Within r2SCAN meta-GGA, CaPt$_{2}$Be$_{2}$ (I4/mmm) is found to have a V/N of 16 Å3/atom.

Li$_{2}$PtIn (F$\bar{4}$3m) was studied in r2SCAN meta-GGA, where its V/N equals 16 Å3/atom.

Within r2SCAN meta-GGA, MgCd$_{2}$ZnSb$_{4}$ (Pc) is found to have a V/N of 28 Å3/atom.

Sc$_{3}$ZrRh$_{4}$AsTe$_{3}$ (P$\bar{4}$3m) was studied in r2SCAN meta-GGA, where its V/N equals 20 Å3/atom.

Cs$_{4}$GeTe$_{4}$ (P$\bar{4}$3n) was studied in r2SCAN+rVV10, where its V/N equals 48 Å3/atom.

SnGa2Tc (Cmce, #64) was studied in r2SCAN+rVV10, where its V/N equals 20 Å3/atom.

MnCl$_{2}$ (Fd$\bar{3}$m) was studied in r2SCAN+U+rVV10, where its V/N equals 23 Å3/atom.

Within HSE06 hybrid DFT, Lu4In2O9 (C2/c) is found to have a V/N of 14 Å3/atom.

Within r2SCAN+rVV10, CsAg$_{3}$Hg$_{2}$SnAs$_{4}$Se$_{12}$ (P1) is found to have a V/N of 28 Å3/atom.

Within r2SCAN meta-GGA, TiVN$_{2}$ (R$\bar{3}$m) is found to have a V/N of 9 Å3/atom.

Within r2SCAN+rVV10, TmScRh$_{2}$Te$_{2}$ (P2$_{1}$/m) is found to have a V/N of 20 Å3/atom.

ZnSc$_{2}$S$_{4}$ (Fd$\bar{3}$m) was studied in r2SCAN meta-GGA, where its V/N equals 21 Å3/atom.

Bi$_{2}$Ti$_{3}$O$_{9}$ (P2$_{1}$/m) was studied in r2SCANh, where its V/N equals 12 Å3/atom.

Within r2SCAN meta-GGA, MgAu$_{2}$O$_{4}$ (C222$_{1}$) is found to have a V/N of 12 Å3/atom.

Within r2SCAN meta-GGA, AgAlSe2 (P212121) is found to have a V/N of 25 Å3/atom. Measurements on AgAlSe2 (I-42d) find a volume of 23.83 Å³/atom (diffraction).

Within r2SCAN+rVV10, Ta$_{2}$Ir$_{2}$InSb (P$\bar{4}$m2) is found to have a V/N of 20 Å3/atom.